Crystal & Space group & System & Functional & Remark & Volume [Å³ per atom] & expt. \\
\hline
monoclinic ordered GaAs0.25Sb0.75 & Cm, No. 8 & pressure: 0.5 GPa & r²SCAN & - & 27.1 & - \\
GaAlN2 & P3m1 & - & PBE+D3(BJ) & - & 11.2 & - \\
rhombohedral Al3As6Ga4Sb & R3m, No. 160 & pressure: 1.5 GPa & GFN1-xTB (tight binding) & - & 23.1 & - \\
tetragonal BaMnSb2 & I4/mmm, No. 139 & - & SevenNet-l3i5 (machine-learned potential) & not the ground state & 31.0 & volume 31.22 Å³/atom (diffraction) \\
orthorhombic O6SnSr2Ti & Pmm2, No. 25 & - & GGA-PBEsol & - & 12.6 & - \\
orthorhombic Ba2HfO9SrTi2 & Cmmm, No. 65 & biaxially strained by -1% in the (001) plane & r²SCAN & - & 12.9 & - \\
ZnHgSeTe & R3m & -4.5% biaxial strain in the (10-10) plane & GGA-PBEsol & - & 27.1 & - \\
anti-Ruddlesden–Popper Ba4As2O & I4/mmm & +2.4% biaxial strain in the (100) plane & SevenNet-l3i5 (machine-learned potential) & - & 35.1 & - \\
phenacite-type Ge3N4 & - & - & SevenNet-0 (machine-learned potential) & - & 12.7 & - \\
monoclinic ordered Ge0.75Si0.25O2 & P2/m, No. 10 & - & CHGNet 0.3.0+D3(BJ) (machine-learned potential) & - & 9.1 & - \\
HfPtS4 & P2/m & - & r2SCAN+D3(BJ) & - & 20.5 & - \\
tetragonal BaFe2PSb & I4mm, No. 107 & - & GGA-PBEsol & - & 19.9 & - \\
tetragonal PbSSeZn & P4/mmm, No. 123 & - & r²SCAN & - & 23.1 & - \\
orthorhombic ordered In0.5Ga0.25Al0.25Sb & Pmm2, No. 25 & biaxially strained by -1% in the (001) plane & SevenNet-l3i5 (machine-learned potential) & - & 32.9 & - \\
orthorhombic Al3As2P & Imm2, No. 44 & uniaxial [100] strain of +1% & GFN1-xTB (tight binding) & - & 21.6 & - \\
trigonal CPtSiSn & P3m1, No. 156 & pressure: 6 GPa & PET-OMat-S (machine-learned potential) & - & 15.9 & - \\
trigonal Te & - & - & GGA-PBE & - & 34.8 & volume 33.77 Å³/atom (diffraction) \\
trigonal CdCoCuF6 & P-31c, No. 163 & - & PBE+U & - & 13.3 & - \\
orthorhombic ordered Mg0.25Cd0.5Zn0.125Hg0.125Te & Imm2, No. 44 & biaxially strained by +1% in the (001) plane & GGA-PBE & - & 35.2 & - \\
orthorhombic BaCa2O9Ti3 & Cmmm, No. 65 & - & GGA-PBE & - & 12.2 & - \\
rhombohedral AsISn2 & R-3m, No. 166 & pressure: 1.5 GPa & DFT-LDA & - & 27.8 & - \\
cubic PtSi & F-43m, No. 216 & - & rVV10 & - & 20.5 & PtSi (Pnma): volume 14.95 Å³/atom (diffraction) \\
NaLiY2S4 & P-1 & C2/m order & MACE-MPA-0+D3(BJ) (machine-learned potential) & - & 20.7 & - \\
trigonal Au2Ge2Te5 & P-3m1, No. 164 & - & rev-vdW-DF2 & - & 25.7 & - \\